DFT results

crystal, symmetry, system, theory, remark, result, lab value
triclinic Au2GeSiP2, P1, -, HSE06, -, calculated smallest direct gap 1.01 eV, -
BaGdO, P4/mmm, -, r2SCAN, -, ρ_calc 4.91 g/cm^3; atomization energy per atom 4.98 eV per atom; electronic density of states at the Fermi level N(E_F) 0.44 per eV per atom, -
tetragonal La3Cr2N6, I4/mmm, -, PBEsol, -, volume per atom 13.0 Å³/atom, -
cubic MnRhBe2, Fm-3m, -, r2SCAN, -, shear modulus 103 GPa; tensile modulus 259 GPa, -
orthorhombic Tl2Fe2Cl7, Imma, -, r2SCAN+U+rVV10, -, maximum on-site magnetic moment 4.02 μ_B; magnetisation μ_0M 0.04 T; magnetic energy difference ΔE = E_other − E_FM (lowest-energy other order) -63 meV per magnetic atom, -
monoclinic ZrNiCu2, Cm, -, PBEsol, -, magnetic moment per atom 0.00 μB/atom, -
triclinic CuPt2ScO6, P-1, -, r2SCAN, -, volume per atom 11.3 Å³/atom, -
tetragonal V2Ni2In, P4/mbm, -, r2SCAN, -, magnetic moment per atom 0.00 μB/atom, -
tetragonal Fe5Si3, I4/mcm, -, PBEsol, -, maximum on-site magnetic moment 1.88 μ_B; magnetisation μ_0M 0.00 T; magnitude of the spin polarization at the Fermi level 0.00 %; magnetic energy difference ΔE = E_other − E_FM (lowest-energy other order) -8 meV per magnetic atom, "Fe5Si3 (D8_8 (Mn5Si3 type), P63/mcm): ordered moment = 1.05 μB (for Fe, 0 K, 4d site); Fe5Si3 (P63/mcm): saturation magnetisation = 0.75 T"
tetragonal Hf5Fe2Cu, P4mm, -, r2SCAN, -, maximum on-site magnetic moment 1.15 μ_B; magnetisation μ_0M 0.01 T; magnitude of the spin polarization at the Fermi level 6 %, -
cubic Mn3Au, Fm-3m, -, r2SCAN, -, maximum on-site magnetic moment 4.05 μ_B; magnetisation μ_0M 0.79 T; magnitude of the spin polarization at the Fermi level 7 %; magnetic energy difference ΔE = E_other − E_FM (lowest-energy other order) -205.2 meV per magnetic atom, -
cubic MnInF3, Pm-3m, -, r2SCAN+U, -, spin-spiral stabilization energy relative to the most stable collinear configuration 0.0 meV per magnetic atom; share of the cost of twisting the spins removed by exchange frustration 10 %; angular deviation δθ from collinearity for the nearest twisted spin pair in the magnetic spiral 0.00 °; turn angle per unit length of the magnetic spiral 0 ° per nm, -
triclinic FeNb2O7, P1, -, r2SCAN+U+rVV10, -, formation enthalpy -2.38 eV per atom, -
orthorhombic NO2, Pnma, (201) surface, r2SCAN+rVV10, perhaps lowered by a distortion, surface energy 0.17 J m-2, -
hexagonal EuTiCr3As5, P6_3mc, -, r2SCAN, -, volume per atom 18.7 Å³/atom, -
Cs3RbAu4, Im-3m, -, r2SCAN, -, volume per atom 38.0 Å³/atom, -
monoclinic Al3NbO6, C2/m, -, r2SCAN, -, formation enthalpy -3.06 eV per atom, -
gamma-CuI, -, -, "r2SCAN, harmonic", -, "r2SCAN-calculated lowest optical vibrational frequency at Γ (minus sign for imaginary modes) 130 cm^-1; highest Γ-point phonon frequency without LO-TO splitting (r2SCAN) 130 cm^-1; lowest cell-doubling phonon frequency (r2SCAN, negative if imaginary) 37 cm^-1; max. imag. phonon freq. (r2SCAN, listed as negative, 0 if none) 0 cm^-1; highest frequency in the r²SCAN phonon dispersion 148 cm^-1; average phonon frequency ⟨ω⟩ calculated with r2SCAN 101 cm^-1", "highest zone-centre phonon = 133 cm⁻¹ (single crystal, 80 K, Raman)"
CaZnHf2N4, P2/m, -, r2SCAN, -, magnetic moment per atom 0.00 μB/atom, -
trigonal Y2TiAl, P3, -, r2SCAN, the magnetic order is undecided, maximum on-site magnetic moment 0.46 μ_B; magnetisation μ_0M 0.06 T; magnitude of the spin polarization at the Fermi level 19 %, -
triclinic YBiIrO5, P-1, -, r2SCAN+rVV10, the magnetic order is undecided, magnetic moment per atom 0.02 μB/atom, -
hexagonal Cm6NiSi2, P-62m, -, r2SCAN, -, shear modulus 23 GPa; tensile modulus 60 GPa, -
YMn4C4, I4/m, (130) surface, r2SCAN, -, surface energy 1.64 J m-2, -
cubic perovskite BaMoO3, Pm-3m, "bands: r2scan, kelvin: 600", r2SCAN+DMFT on the frontier bands at 600 K, -, instantaneous local moment √⟨m_z²⟩ from DMFT for the frontier bands 1.49 μ_B, -